First-principles data

Calculations on VAuS<sub>2</sub> (space group R-3m) (20 GPa) with WC yield a volume of 14.3 Å³/atom. In the lab, VAuS2 (P63/mmc) at ambient pressure shows a volume of 16.49 Å³/atom (diffraction). Calculations on Ti4Se7Te (space group P3m1) with r2SCAN+SOC yield a density of states within about 0.4 eV of the Fermi level of 0.353 states/eV per atom. Calculations on HfLiNO (space group Pmmn) with MACE-MPA-0 (machine-learned potential) (remark: doubtful: the cell is unstable against strain in DFT) yield a shear modulus (Hill average) of 90.96 GPa, a Young's modulus (Hill average) of 226.8 GPa, a Poisson's ratio (Hill average) of 0.247, a longitudinal speed of sound in a polycrystal of 5.705 km/s, a transverse speed of sound in a polycrystal of 3.307 km/s and an elastic Debye temperature of 495.1 K. Calculations on In3AlSb2As2 (space group P3m1) with LAK yield a volume of 32.0 Å³/atom. With LDA, we obtain for TiPbAs<sub>2</sub>O<sub>8</sub> (space group C2/m) an onset of strong absorption (10 per μm) of 2.836 eV, a reflectance at 589 nm of 17.68 %, a refractive index at 589 nm of 2.451, an extinction coefficient at 589 nm of 0.000, a refractive index at 193 nm of 1.980 and an extinction coefficient at 193 nm of 1.266. Calculations on Pt<sub>7</sub>Ta (space group C2/m) with LDA yield a calculated band gap of 0.00 eV. With r2SCANh, we obtain for Cs2LiNF6 (space group Fm-3m) a volume of 14.9 Å³/atom. With r2SCAN, we obtain for Ba5SrTi4O14 (space group Amm2) (-0.5% uniaxial strain along [001]) a volume of 14.0 Å³/atom. With r2SCAN+rVV10, we obtain for coronene (C<sub>24</sub>H<sub>12</sub>) (6 GPa) (remark: doubtful: the cell isn't fully relaxed) a calculated band gap of 2.07 eV. As measured, C24H12 (P21/c) has an optical gap of 2.8 eV (film, 100 nm, electron energy-loss spectroscopy). Calculations on Pb<sub>6</sub>Ir<sub>7</sub>Y<sub>4</sub> (space group Im-3m) with PET-OMAD-S (machine-learned potential) yield a lowest optical phonon at the zone centre (negative if imaginary) of 21.93 cm⁻¹. Calculations on C<sub>2</sub>H<sub>8</sub>FN<sub>4</sub>O<sub>4</sub>P (space group Cc) (4.5 GPa) with PET-MAD-S 1.6+D3(BJ) (machine-learned potential) (remark: without LO-TO splitting) yield a top optical phonon of 3658 cm-1. Calculations on ordered Hg<sub>0.75</sub>Zn<sub>0.25</sub>S (space group Amm2) with MACE-MPA-0 (machine-learned potential) yield a volume of 25.2 Å³/atom. Calculations on Ga<sub>4</sub>SiC<sub>4</sub> (space group P6<sub>3</sub>mc) (biaxial ε<sub>∥</sub> = -0.75%, (0001) plane) with PBEsol (remark: doubtful: two programs disagree under PBEsol) yield an energy relative to the unstrained cell of 1.941 meV/atom. With LDA (VWN), we obtain for SrCsP (space group P4/nmm) a hole mass (harmonic mean over directions) of 0.954 m_e. Calculations on Co<sub>3</sub>NiHf<sub>8</sub> (space group P4/mmm) (biaxial ε<sub>∥</sub> = +2.25%, (001) plane) with PET-OMat-S (machine-learned potential) yield an energy relative to the unstrained cell of 9.804 meV/atom and a mean in-plane stress, positive in tension of 4.064 GPa. With HSE06, we obtain for PdHfSb (space group P-62m) ((0001) plane strained biaxially by +1%, remaining dimensions unchanged) a calculated band gap of 0.00 eV. With HSE12s, we obtain for VNbSn<sub>2</sub>O<sub>8</sub>F<sub>2</sub> (space group Cm) a calculated band gap of 5.20 eV. Calculations on Al<sub>3</sub>Au<sub>2</sub> (space group P-3m1) with PET-OMAD-S (machine-learned potential) yield a volume of 17.6 Å³/atom. Calculations on Cr3Si-type Nb<sub>3</sub>Si (uniaxial strain ∥ [001]: +2.4%) with AM05 yield a density of states within about 0.2 eV of the Fermi level of 1.209 states/eV per atom. Calculations on Mg4Ta2Pd3Ir3 (space group P4/mmm) with PET-OMat-S (machine-learned potential) yield an energy of formation of -0.52 eV/atom. With PET-OMat-S (machine-learned potential), we obtain for MgHg<sub>2</sub>STe<sub>2</sub> (space group I-4m2) a volume of 32.6 Å³/atom. Calculations on Cs2ScCl5 (space group P4/mmm) with PET-OMAD-S (machine-learned potential) yield a shear modulus (Hill average) of 7.09 GPa, a Young's modulus (Hill average) of 17.74 GPa, an elastic constant C11 of 19.38 GPa, an elastic constant C12 of 1.84 GPa, an elastic constant C13 of 6.41 GPa and an elastic constant C33 of 52.96 GPa. With r2SCAN+D3(BJ), we obtain for P (space group R-3m) (started as C2/m) a density of 2.882 g/cm³, a mean distance to the nearest neighbour of 2.253 Å, a lattice constant a of 3.355 Å, a lattice constant c of 21.97 Å and a shortest distance from P to another atom of 2.253 Å. Measurements on P (white, cubic, I-43m) find a density of 1.823 g/cm³. With r2SCAN, we obtain for AgCuBa<sub>2</sub>Sb<sub>2</sub> (space group P-6m2) (uniaxial strain ∥ [11-20]: -1%) (remark: doubtful: the gap is so narrow that the bands may be crossed or inverted) a calculated band gap of 0.07 eV. Calculations on BiTi<sub>2</sub>Nb<sub>2</sub>Sb (space group I4mm) with PBEsol yield a density of states within about 0.2 eV of the Fermi level of 0.810 states/eV per atom, a shear modulus (Hill average) of 16.83 GPa, a Young's modulus (Hill average) of 47.61 GPa, an elastic constant C11 of 100.7 GPa, an elastic constant C12 of 71.93 GPa and an elastic constant C13 of 118.5 GPa. Calculations on PdNiRh<sub>4</sub>Hf<sub>2</sub> (space group Cmmm) with PET-OMat-S (machine-learned potential) (remark: without LO-TO splitting) yield a top optical phonon of 217 cm-1. With HISS, we obtain for Al<sub>4</sub>Pd<sub>5</sub>Y (space group P4/mmm) (uniaxial strain ∥ [100]: -1.5%) (remark: doubtful: differences from other cells or methods may come from unequal k-meshes, smearings or other settings) an energy relative to the unstrained cell of 0.718 meV/atom and a uniaxial stress, positive in tension of -1.163 GPa. With PET-OMat-S (machine-learned potential), we obtain for GaInCu<sub>2</sub>Ni<sub>4</sub> (space group I4/mmm) (remark: without LO-TO splitting) a top optical phonon of 286 cm-1. With LDA, we obtain for β-cristobalite SiO2 (space group I-42d) (+2.4% biaxial strain in the (100) plane, other dimensions held) an energy relative to the unstrained cell of 4.985 meV/atom and a mean in-plane stress, positive in tension of 2.489 GPa. Calculations on dinickel orthosilicate spinel with HLE17 yield a net moment of 0.57 μB/atom. Calculations on Be2SnSiP4 (space group I-4) with PET-OMAD-S (machine-learned potential) yield a volume of 18.0 Å³/atom. Calculations on BaBiF6 (space group R-3m) with PBEsol yield a calculated band gap of 0.00 eV.